Calculations on Al$_{6}$Y$_{3}$In$_{2}$ScN$_{12}$ (P31m, trigonal) with SCAN yield a theoretical E$_{g}$ of 2.21 eV.
Calculations on WCoP(001) surface (Pnma, orthorhombic) (13.4 Å film) with r2SCAN+rVV10 yield a theoretical E$_{g}$ of 0.00 eV.
Calculations on ordered W$_{0.5}$Mo$_{0.5}$ (Cmmm, orthorhombic) with LDA (VWN) yield a theoretical E$_{g}$ of 0.00 eV.
With GW (G0W0 from PBE), we obtain for ordered In$_{0.5}$Ga$_{0.5}$P$_{0.75}$As$_{0.25}$ (Cm, monoclinic) a theoretical E$_{g}$ of 1.28 eV.
Calculations on ordered K$_{0.8}$Na$_{0.2}$Cl(11-20) surface (R-3m, rhombohedral) (4.4 Å film) with WC yield a theoretical E$_{g}$ of 5.20 eV.
Calculations on GeSi$_{2}$(11-20) surface (P3m1, trigonal) (3.9 Å film, hydrogen-capped) with r2SCAN+rVV10 yield a theoretical E$_{g}$ of 2.38 eV.
With GGA-PBE, we obtain for In$_{5}$Ag$_{4}$Au$_{3}$ (Cm, monoclinic) a theoretical E$_{g}$ of 0.00 eV.
With PBE+rVV10L, we obtain for ZnMg$_{2}$O$_{3}$(10-10) surface (P-3m1, trigonal) (7.8 Å film) (remark: doubtful: the gap is so narrow that the bands may be crossed or inverted) a theoretical E$_{g}$ of 0.02 eV.
With GGA-PBEsol, we obtain for the (11-20) surface of Al2PSb (R3m) (10.3 Å film) a theoretical E$_{g}$ of 0.34 eV.
With HSEsol, we obtain for the (0001) surface of WSn2 (P6222) (12.5 Å film) a theoretical E$_{g}$ of 0.00 eV.
With HSE06, we obtain for the (11-20) surface of CsRbSnF6 (P3m1) (6.2 Å film) a theoretical E$_{g}$ of 7.55 eV.
Calculations on ordered ZnS$_{0.5}$Se$_{0.5}$(11-20) surface (P3m1, trigonal) (4.0 Å film) with HSE06+D3(BJ)-ATM yield a theoretical E$_{g}$ of 3.80 eV.
Calculations on a 2D slab of ordered Sn$_{0.75}$Ge$_{0.25}$Se (Cm, monoclinic) (1 layer) with GGA-PBE yield a theoretical E$_{g}$ of 0.37 eV.
With GGA-PBE, we obtain for In$_{2}$Sc$_{2}$YN$_{5}$(010) surface (Immm, orthorhombic) (7.0 Å film) a theoretical E$_{g}$ of 0.81 eV.
When bulk SnO2 (P42/mnm) is measured, the band gap is 3.6 eV (0 K). With HSE06@PBE, we obtain for rutile stannic oxide(100) surface (7.2 Å film) a theoretical E$_{g}$ of 2.93 eV.
Calculations on ordered In$_{0.5}$Ga$_{0.5}$P$_{0.5}$As$_{0.5}$(010) surface (Cm, monoclinic) (8.2 Å film) with HSE06@PBE yield a theoretical E$_{g}$ of 1.89 eV.
With r²SCAN, we obtain for WNbSi$_{4}$(100) surface (C2/m, monoclinic) (4.0 Å film) a theoretical E$_{g}$ of 0.00 eV.
With r²SCAN, we obtain for Sn$_{2}$InAu(110) surface (P4/mmm, tetragonal) (4.8 Å film) a theoretical E$_{g}$ of 0.00 eV.
Experimentally, bulk MoAs2 (C2/m) has a band gap of 0 eV (a metal, no gap). With LDA, we obtain for the (100) face of molybdenum diarsenide (MoAs$_{2}$) (C2/m, monoclinic) (7.9 Å film) a theoretical E$_{g}$ of 0.00 eV.
Calculations on ordered Sn$_{0.25}$Ge$_{0.75}$(11-20) surface (R3m, rhombohedral) (4.2 Å film, hydrogen-capped) with LDA yield a theoretical E$_{g}$ of 1.66 eV.
Measurements on bulk ZnTe (cubic, F-43m) find a band gap of 2.28 eV (300 K, direct). Calculations on sphalerite zinc telluride(110) surface (15.3 Å film) with GGA-PBE yield a theoretical E$_{g}$ of 1.50 eV.
Calculations on Ga$_{3}$In$_{2}$AlAs$_{6}$ (P31m, trigonal) with HSE06 yield a theoretical E$_{g}$ of 0.90 eV.
With HSE06, we obtain for Al4AsN3 (Pm-3m) a theoretical E$_{g}$ of 1.46 eV.
With r²SCAN, we obtain for PtTiSi$_{2}$(100) surface (Pmn2$_{1}$, orthorhombic) (8.0 Å film) a theoretical E$_{g}$ of 0.00 eV.
In experiments on BAs (cubic, F-43m), the band gap is 2.1 eV (single crystal, (110) face, approximate, interior of cleaved surface, p-type, possible tip-induced band bending, scanning tunnelling spectroscopy). With HSE06, we obtain for the (110) surface of cubic BAs (F-43m) (10.2 Å film) a theoretical E$_{g}$ of 1.19 eV.
When Ba2N (R-3m) is measured, the band gap is 0 eV (metallic, no gap). Calculations on Ba2N (R-3m) with r2SCAN+D3(BJ) yield a theoretical E$_{g}$ of 0.00 eV.
With GGA-PBEsol, we obtain for wolframite-type scandium tantalate a theoretical E$_{g}$ of 4.06 eV.
With HSEsol, we obtain for Cs2PtCl3F3 (Fmm2) a theoretical E$_{g}$ of 3.51 eV.
With r²SCAN, we obtain for Pt$_{2}$PdNi$_{3}$Si$_{3}$ (Amm2, orthorhombic) a theoretical E$_{g}$ of 0.00 eV.
With LDA (VWN), we obtain for SnZrS$_{4}$ (P2/m, monoclinic) a theoretical E$_{g}$ of 0.00 eV.
Calculations on Pb$_{3}$MgI$_{8}$ (P2/m, monoclinic) with HSE06@PBE yield a theoretical E$_{g}$ of 3.03 eV.
Calculations on a (001) slab of FeNi (about 8 Å thick ({311} on the underlying cubic axes), with Ru for the outermost Fe) with GGA-PBEsol yield a theoretical E$_{g}$ of 0.00 eV.